Simulation summary

| compound | space group | case | theory | mean atomic volume [Å^3/atom] | experimental value |
|---|---|---|---|---|---|
| RuAl₂ | P4/mmm | - | DFT (PBEsol) | 17 | - |
| MgSnAs₂ | R3m | -1.5% uniaxial strain along [11-20] | DFT (PBEsol) | 27 | - |
| ScInN₂ | Pm | - | PET-OMat-S (machine-learned potential) | 12 | - |
| TaW | Cmme | -1% biaxial strain in the (100) plane | DFT (PBEsol) | 16 | - |
| In₅PAs₄ | I4̄ | -3% uniaxial strain along [100] | DFT (PBE) | 29 | - |
| Sr₂TiTaO₆ | P4/mmm | +1.5% uniaxial strain along [100] | MACE-MPA-0 (machine-learned potential) | 13 | - |
| AlB2-type HfB2 | P6/mmm | - | MACE-MPA-0 (machine-learned potential) | 10 | volume 9.90 Å³/atom (diffraction) |
| TaNbCN | P3m1 | -1.2% uniaxial strain along [0001] | PET-OMat-S (machine-learned potential) | 11 | - |
| K10N3I | P-6m2 | - | DFT (PBEsol) | 36 | - |
| Fe₇Co | Immm | - | MACE-MPA-0 (machine-learned potential) | 12 | - |
| TiV₂ | Fd3̄m | - | DFT (PBEsol) | 15 | - |
| WMo₂ReSe₈ | Pmm2 | +1% biaxial strain in the (010) plane | optB88-vdW | 22 | - |
| α-bismuth triborate | C2 | - | r2SCAN meta-GGA | 11 | volume 11.13 Å³/atom (diffraction) |
| hcp ruthenium | P6₃/mmc | - | WC | 13 | volume 13.57 Å³/atom (diffraction) |
| Ga3Al3P5As | P3m1 | - | GFN1-xTB (tight binding) | 22 | - |
| HfGeO4 | I-4m2 | - | PET-OMat-S (machine-learned potential) | 13 | HfGeO4 (I41/a): volume 10.34 Å³/atom (diffraction) |
| Mn4HgO8 | C2/m | - | DFT (PBE) | 19 | - |
| Cd₂ZnSTe₂ | Imm2 | -1% biaxial strain in the (001) plane | DFT-LDA | 27 | - |
| Gd2GeSi | Amm2 | +1.6% biaxial strain in the (001) plane | PET-OMat-S (machine-learned potential) | 24 | - |
| L12 Pd₃Sn | Pm3̄m | - | DFT (PBE) | 17 | volume 15.71 Å³/atom (diffraction) |
| MgZnGe₂O₆ | Cm | - | MACE-MPA-0 (machine-learned potential) | 12 | - |
| Sc₄GaN₅ | C2/m | - | DFT (PBE) | 11 | - |
| Cs₂Tl₂BrCl₅ | I4mm | -1.2% uniaxial strain along [100] | DFT (PBEsol) | 34 | - |
| CoFe | Pm-3m | -1% uniaxial strain along [111] | rSCAN | 11 | unstrained CoFe (Pm-3m): volume 11.66 Å³/atom (diffraction) |
| Ba₃HfTi₂O₉ | Amm2 | +2% uniaxial strain along [001] | DFT (PBE) | 14 | - |
| SrTiNi₂Bi₂ | R3m | +0.8% biaxial strain in the (0001) plane | MACE-MPA-0 (machine-learned potential) | 24 | - |
| CuPt-ordered Ga₂PAs | R3m | - | DFT (PBE) | 22 | - |
| B20 nickel monosilicide | - | - | PET-MAD-S 1.6 (machine-learned potential) | 11 | NiSi (Pnma): volume 12.15 Å³/atom (diffraction) |
| CdSn₃Cu₂O₆ | P4mm | -2.25% biaxial strain in the (001) plane | PBE+D3(BJ) | 15 | - |
| SnSi₂Ge₃ | P3m1 | +2% biaxial strain in the (0001) plane | DFT (PBEsol) | 24 | - |
| Ga₂AlP₃ | P3m1 | - | SevenNet-0 (machine-learned potential) | 21 | - |
| CdZn₅O₆ | Cm | +2.4% biaxial strain in the (100) plane | revPBE | 14 | - |